Computed values

According to HSE06, tetragonal SmNaO2 [I41/amd] (remark: 4f levels left out) has a computed band gap E_g of 5.2 eV.

At the r2SCAN level, orthorhombic BaCsBr3 [Pnma] shows a formation energy from the elements of -2.3 eV atom⁻¹.

According to PBE, rhombohedral LiMgH3F6 [R-3m] has a computed band gap E_g of 7.3 eV.

According to r2SCAN, rhombohedral Fe2MgS4 [R3m] has a theoretical density of 3.31 g/cm^3, a formation energy ΔE_cp relative to the most competing phases of 105 meV/atom and a crystal binding energy relative to isolated atoms of 4.02 eV atom⁻¹.

According to r2SCAN linear response, Monte Carlo, infinite-layer SrFeO2 [P4/mmm] has a linear-response Néel temperature T_N of 431 K. In experiments on it, the Néel temperature is 473 K (by neutron diffraction and Mössbauer spectroscopy, on a powder).

At the LDA against the same mixture level, GaMo2C MAX phase (compare: mixture) shows an energy above the competing phase assemblage in the local-density approximation of 26 meV/atom.

At the r2SCAN level, tetragonal NiK3O2 [I4/mmm] shows a computed band gap E_g of 0.8 eV.

At the HSEsol level, tetragonal Cd2GeSe4 [I-4] shows a computed lowest direct bandgap of 1.87 eV, a theoretical density of 5.58 g/cm^3 and a formation energy ΔE_cp relative to the most competing phases of 3 meV/atom.

According to HSE06, monoclinic CdMgSi2P4 [Pc] has a computed band gap E_g of 2.4 eV.

According to r2SCAN, orthorhombic NiSr3H2O3 [Pmm2] has a formation energy from the elements of -1.9 eV atom⁻¹.

According to r2SCAN, orthorhombic FeN2 [Pnnm] has a volume per atom of 8 A^3/atom.

At the r2SCAN level, LaSi2 [P6/mmm] shows a volume per atom of 22 A^3/atom.